DFT results

crystal; space group; system; theory; remark; atomic volume [Å3/atom]; measured
Li2Au3H6; C2/m; -; optB88-vdW; -; 12.2; -
HfNbO4; Pc; -; PBE; -; 11.0; -
K2TiCl6; P21/c; -; r2SCAN; -; 26.4; K2TiCl6 (Fm-3m): volume = 26.08 Å³/atom (diffraction)
zinc-blende SiGe; F-43m; -1% equibiaxial strain in (001); Tersoff (force field); -; 21.0; -
ZrSiC2; P6_3mc; -; PBEsol; -; 13.2; -
Gd2O2Se; P-3m1; uniaxial strain ε = +1.5% along [0001]; PBEsol; -; 17.6; unstrained Gd2O2Se (P-3m1): volume = 17.81 Å³/atom (diffraction)
Na2MgPb; P63/mmc; -; PBE; -; 29.4; volume = 28.75 Å³/atom (293 K, diffraction)
HfCoSi2; Pmmm; -; PBE; -; 14.1; -
SrNiSnH; P4/nmm; -1.2% equibiaxial strain in (100); LDA; -; 17.8; -
Cs2AgAlCl6; Fm-3m; -; PBE; -; 27.8; -
calcite-type VBO3; -; -; r2SCAN; -; 9.0; volume = 8.64 Å³/atom (diffraction)
D019 Ti3Ga; -; -; PBEsol; -; 15.8; volume = 16.54 Å³/atom (diffraction)
SbNbO4; Pnna; -; PBEsol; -; 13.8; SbNbO4 (Pna21): volume = 13.47 Å³/atom (diffraction)
BaCd2V2O8; R-3; -; PBE+U; -; 14.7; -
InAlSb2; P-4m2; -; PBE; -; 33.1; -
AlB3N4; Imm2; -; GFN1-xTB (tight binding); doubtful: it relaxed to a cell whose proportions differ from the given one's by over 8%; 11.6; -
PdMnSbBi; P3m1; -1.5% biaxial strain in the (0001) plane; PET-OMat-S (machine-learned potential); -; 21.9; -
Pb2TiHfO6; Amm2; 1.5 GPa; PBE; -; 13.6; -
Mg6ZnO7; R-3m; -0.5% equibiaxial strain in (11-20); rigid-ion Morse (force field); -; 9.4; -
Mg2Co11In7; P2/m; -; PBE; -; 15.8; -
Hg2AsF; P-6m2; +0.75% equibiaxial strain in (0001); PET-OMat-S (machine-learned potential); -; 25.0; -
CuGaCl4; P2/m; -; PBE+D3; -; 21.4; CuGaCl4 (P-42c): volume = 24.90 Å³/atom (288 K, diffraction)
Ti3SiO8; C2/m; +1.6% equibiaxial strain in (001); GFN1-xTB (tight binding); -; 9.1; -
Sc2InAl2N5; R-3m; R-3m order with 25% unlike pairs; PBEsol; -; 10.3; -
HfTi3O8; C2/m; +3.6% equibiaxial strain in (001); GFN1-xTB (tight binding); -; 10.1; -
TiNbAlC; P6_3mc; -; PET-MAD-S 1.6 (machine-learned potential); -; 14.1; -
rhombohedral AgBiSe2; -; uniaxial strain ε = +1.2% along [11-20]; PBEsol; -; 23.8; unstrained AgBiSe2 (R-3m): volume = 24.77 Å³/atom (diffraction)
LiInTe2; P3m1; +2.25% biaxial strain in the (0001) plane; PBEsol; -; 32.9; -
face-centered cubic Er; -; uniaxial strain ε = -1.6% along [001]; PBEsol; -; 30.2; unstrained Er (P63/mmc): volume = 30.50 Å³/atom (43 K, diffraction)
Si8C7Ge; Pm; -; PBEsol; -; 11.4; -
Re4SeTe7; P3m1; -; LDA; -; 24.0; -
half-Heusler LiZnP; -; -; PBE; -; 15.8; volume = 16.08 Å³/atom (diffraction)